At the PBEsol level, Sn3Si in No. 115 (remark: metallic, and in good metals electrons carry most of the heat; the lattice part leaves out scattering by electrons, so may be too high) shows a mean lattice thermal conductivity at 300 K of 15.46 W/(m K), a lattice thermal conductivity across the c axis at 300 K of 16.32 W/(m K), a lattice thermal conductivity along the c axis at 300 K of 13.75 W/(m K) and a mean lattice thermal conductivity at 300 K with a single isotope of each element of 16.34 W/(m K).
According to PET-MAD-S 1.6 (machine-learned potential), chalcopyrite ZnSiAs2 in I-42d (at 3 GPa) has a mean lattice thermal conductivity at 300 K of 28.24 W/(m K), a lattice thermal conductivity across the c axis at 300 K of 28.88 W/(m K), a lattice thermal conductivity along the c axis at 300 K of 26.96 W/(m K) and a mean lattice thermal conductivity at 300 K with a single isotope of each element of 29.52 W/(m K). Experiment gives ZnSiAs2 (I-42d) at ambient pressure a thermal conductivity of 14 W/(m K) (298 K) and a thermal conductivity of 14 W/(m K) (300 K).
At the PET-OMat-S (machine-learned potential) level, Mg3SSe2 in No. 71 ((001)-plane biaxial strain: +1%) shows a mean lattice thermal conductivity at 300 K of 4.079 W/(m K) and a mean lattice thermal conductivity at 300 K with a single isotope of each element of 4.121 W/(m K).
At the PET-OMat-S (machine-learned potential) level, MgZnO2 in No. 59 (at a pressure of 8 GPa) shows a mean lattice thermal conductivity at 300 K of 13.38 W/(m K) and a mean lattice thermal conductivity at 300 K with a single isotope of each element of 13.62 W/(m K).
At the PET-MAD-S 1.6 (machine-learned potential) level, Zn3SeTe2 in No. 115 shows a mean lattice thermal conductivity at 300 K of 14.42 W/(m K), a lattice thermal conductivity across the c axis at 300 K of 15.54 W/(m K), a lattice thermal conductivity along the c axis at 300 K of 12.18 W/(m K) and a mean lattice thermal conductivity at 300 K with a single isotope of each element of 14.97 W/(m K).
At the PET-OMAD-S (machine-learned potential) level, Ga3P2As in No. 156 shows a mean lattice thermal conductivity at 300 K of 32.82 W/(m K), a lattice thermal conductivity across the c axis at 300 K of 34.76 W/(m K), a lattice thermal conductivity along the c axis at 300 K of 28.94 W/(m K) and a mean lattice thermal conductivity at 300 K with a single isotope of each element of 33.80 W/(m K).
According to PBEsol, CdHg2ZnTe4 in No. 160 (remark: doubtful) has a mean lattice thermal conductivity at 300 K of 1.673 W/(m K), a lattice thermal conductivity along the c axis at 300 K of 1.159 W/(m K) and a mean lattice thermal conductivity at 300 K with a single isotope of each element of 1.686 W/(m K).
At the PET-OMat-S (machine-learned potential) level, rock-salt BaTe in No. 225 shows a mean lattice thermal conductivity at 300 K of 6.166 W/(m K) and a mean lattice thermal conductivity at 300 K with a single isotope of each element of 6.320 W/(m K).
At the PBEsol level, ZrTiSi2O8 in I-4m2 shows a mean lattice thermal conductivity at 300 K of 9.919 W/(m K), a lattice thermal conductivity across the c axis at 300 K of 9.665 W/(m K), a lattice thermal conductivity along the c axis at 300 K of 10.43 W/(m K) and a mean lattice thermal conductivity at 300 K with a single isotope of each element of 9.993 W/(m K).
According to PET-OMAD-S+D3(BJ) (machine-learned potential), CaTiO3 in No. 161 has a mean lattice thermal conductivity at 300 K of 3.719 W/(m K), a lattice thermal conductivity across the c axis at 300 K of 3.589 W/(m K), a lattice thermal conductivity along the c axis at 300 K of 3.980 W/(m K) and a mean lattice thermal conductivity at 300 K with a single isotope of each element of 3.730 W/(m K). Experiment gives CaTiO3 (Pnma) a thermal conductivity of 4.7 W/(m K) (ceramic, 298 K, 2.2% porosity), a thermal conductivity of 0.0473 W/(cm K) (317.8 K) and a thermal conductivity of 4.7 W/(m K) (298 K).
At the r2SCAN level, ScInAl2N4 in R-3m (remark: doubtful: the k-mesh, or the interpolation on it, may be too coarse) shows a mean lattice thermal conductivity at 300 K of 11.19 W/(m K), a lattice thermal conductivity along the c axis at 300 K of 7.560 W/(m K) and a mean lattice thermal conductivity at 300 K with a single isotope of each element of 11.20 W/(m K).
According to r2SCAN, MgZn2O3 in No. 139 has a mean lattice thermal conductivity at 300 K of 14.29 W/(m K), a lattice thermal conductivity across the c axis at 300 K of 16.08 W/(m K) and a mean lattice thermal conductivity at 300 K with a single isotope of each element of 14.52 W/(m K).
According to PET-MAD-S 1.6+D3(BJ) (machine-learned potential), wurtzite CdS in No. 186 has a mean lattice thermal conductivity at 300 K of 11.24 W/(m K), a lattice thermal conductivity across the c axis at 300 K of 10.84 W/(m K), a lattice thermal conductivity along the c axis at 300 K of 12.04 W/(m K) and a mean lattice thermal conductivity at 300 K with a single isotope of each element of 11.76 W/(m K). Experiment gives CdS (P63mc) a thermal conductivity of 20 W/(m K) (300 K, approximate), a thermal conductivity of 14 W/(m K) (greenockite, in the basal plane) and a thermal conductivity of 0.2 W/(cm K) (wurtzite, along c).
According to r2SCAN, zinc-blende GaSb in F-43m has a mean lattice thermal conductivity at 300 K of 38.75 W/(m K) and a mean lattice thermal conductivity at 300 K with a single isotope of each element of 39.76 W/(m K). Measurements on GaSb (F-43m) find a thermal conductivity of 0.35 W/(cm K) (zincblende, 300 K).
According to PBEsol, tetragonal zircon BiVO4 in I41/amd has a mean lattice thermal conductivity at 300 K of 2.500 W/(m K), a lattice thermal conductivity across the c axis at 300 K of 2.148 W/(m K), a lattice thermal conductivity along the c axis at 300 K of 3.204 W/(m K) and a mean lattice thermal conductivity at 300 K with a single isotope of each element of 2.501 W/(m K). Experiment gives BiVO4 (C2/c) a thermal conductivity of 1.74 W/(m K) (polycrystal, 96% dense, 295 K, laser flash diffusivity with DSC heat capacity).
At the r2SCAN level, Mg4ZnO5 in No. 139 ((001)-plane biaxial strain: +2.4%) shows a mean lattice thermal conductivity at 300 K of 15.65 W/(m K), a lattice thermal conductivity across the c axis at 300 K of 16.27 W/(m K) and a mean lattice thermal conductivity at 300 K with a single isotope of each element of 16.06 W/(m K).
According to PET-OMat-S+D3(BJ) (machine-learned potential), GaAl2N3 in I-4m2 (-2% biaxial strain in the (001) plane) has a mean lattice thermal conductivity at 300 K of 134.1 W/(m K), a lattice thermal conductivity across the c axis at 300 K of 156.6 W/(m K) and a mean lattice thermal conductivity at 300 K with a single isotope of each element of 141.6 W/(m K).
According to PET-OMat-S+D3(BJ) (machine-learned potential), Al5BN6 in No. 157 (+3% strain applied along the [0001] axis) has a mean lattice thermal conductivity at 300 K of 105.6 W/(m K), a lattice thermal conductivity across the c axis at 300 K of 105.3 W/(m K), a lattice thermal conductivity along the c axis at 300 K of 106.2 W/(m K) and a mean lattice thermal conductivity at 300 K with a single isotope of each element of 106.2 W/(m K).
At the r2SCAN level, Mg2SeS in P3m1 (3 + 3 superlattice) shows a mean lattice thermal conductivity at 300 K of 14.53 W/(m K), a lattice thermal conductivity across the c axis at 300 K of 18.25 W/(m K), a lattice thermal conductivity along the c axis at 300 K of 7.102 W/(m K) and a mean lattice thermal conductivity at 300 K with a single isotope of each element of 15.52 W/(m K).
At the PBEsol level, Hg2Zn3Se5 in No. 160 (remark: doubtful: two programs disagree under PBEsol) shows a mean lattice thermal conductivity at 300 K of 1.096 W/(m K), a lattice thermal conductivity across the c axis at 300 K of 1.456 W/(m K) and a mean lattice thermal conductivity at 300 K with a single isotope of each element of 1.120 W/(m K).
According to PBEsol, ZnHg3Se2Te2 in Cmm2 (remark: doubtful) has a mean lattice thermal conductivity at 300 K of 0.570 W/(m K) and a mean lattice thermal conductivity at 300 K with a single isotope of each element of 0.571 W/(m K).
According to r2SCAN, rock-salt ZnO in No. 225 (+0.75% strain applied along the [001] axis) has a mean lattice thermal conductivity at 300 K of 10.66 W/(m K), a lattice thermal conductivity across the c axis at 300 K of 11.26 W/(m K), a lattice thermal conductivity along the c axis at 300 K of 9.446 W/(m K) and a mean lattice thermal conductivity at 300 K with a single isotope of each element of 10.80 W/(m K). Measurements on unstrained ZnO (P63mc) find a thermal conductivity of 60 W/(m K) (300 K) and a thermal conductivity of 54 W/(m K) (single crystal, along c, 300 K). Measurements on unstrained ZnO (wurtzite, P63mc) find a thermal conductivity of 60 W/(m K) (in the basal plane).
According to PBEsol, SrMg2As2 in No. 164 has a mean lattice thermal conductivity at 300 K of 7.525 W/(m K), a lattice thermal conductivity across the c axis at 300 K of 7.644 W/(m K), a lattice thermal conductivity along the c axis at 300 K of 7.287 W/(m K) and a mean lattice thermal conductivity at 300 K with a single isotope of each element of 7.611 W/(m K).
At the PET-OMat-S (machine-learned potential) level, marcasite FeS2 in No. 58 ((001)-plane biaxial strain: +0.75%) shows a mean lattice thermal conductivity at 300 K of 53.64 W/(m K) and a mean lattice thermal conductivity at 300 K with a single isotope of each element of 57.95 W/(m K). When unstrained FeS2 (pyrite, Pa-3) is measured, the thermal conductivity is 38.9 W/(m K) (single crystal, 295 K).